## tetragonal ScRhIn5 (#123)
MACE-MPA-0 (machine-learned potential) results
volume: 23 Å³ per atom

## Ba4BiO6 (R-3c)
r2SCAN results
volume: 19 Å³ per atom

## cubic ZnIn2 (#225)
OFR2 results
volume: 23 Å³ per atom

## rhombohedral CdMn3Se2Te2 (#160)
r2SCAN results
remark: not the ground state
volume: 30 Å³ per atom

## CdZn2O3 (I-4m2)
r2SCAN results
volume: 13 Å³ per atom

## PbCl2F3I (Cmce), at 0.5 GPa
rVV10 results
volume: 21 Å³ per atom

## tetragonal MgPb3S2SeTe (#107), -0.8% uniaxial strain along [110]
r2SCAN results
volume: 28 Å³ per atom

## In2Al3P5 (R3m), +1.5% biaxial strain in the (10-10) plane
r2SCAN results
volume: 23 Å³ per atom

## monoclinic C4H7I2NSe2 (#9)
r2SCAN results
volume: 16 Å³ per atom

## orthorhombic Cu2SnTe3 (#44), +1% biaxial strain in the (010) plane
SevenNet-l3i5 (machine-learned potential) results
volume: 30 Å³ per atom

## orthorhombic NbMoSe4 (#51)
rVV10 results
volume: 22 Å³ per atom

## C8H6O4S2W (P-1), at 3 GPa
rVV10 results
remark: doubtful: the cell isn't fully relaxed
volume: 11 Å³ per atom
expt.: C8H6O4S2W (P-1) at ambient pressure: volume 13.60 Å³/atom (100 K, diffraction)

## cubic CsKUBr6 (#216), +0.5% biaxial strain in the (111) plane
PBEsol results
volume: 36 Å³ per atom

## rhombohedral ZnZrF6 (#148)
CHGNet 0.3.0 (machine-learned potential) results
volume: 17 Å³ per atom

## tetragonal VTaGe (#139)
HSE12s results
volume: 16 Å³ per atom

## monoclinic ScMo2AlIn3 (#8)
PBEsol results
volume: 19 Å³ per atom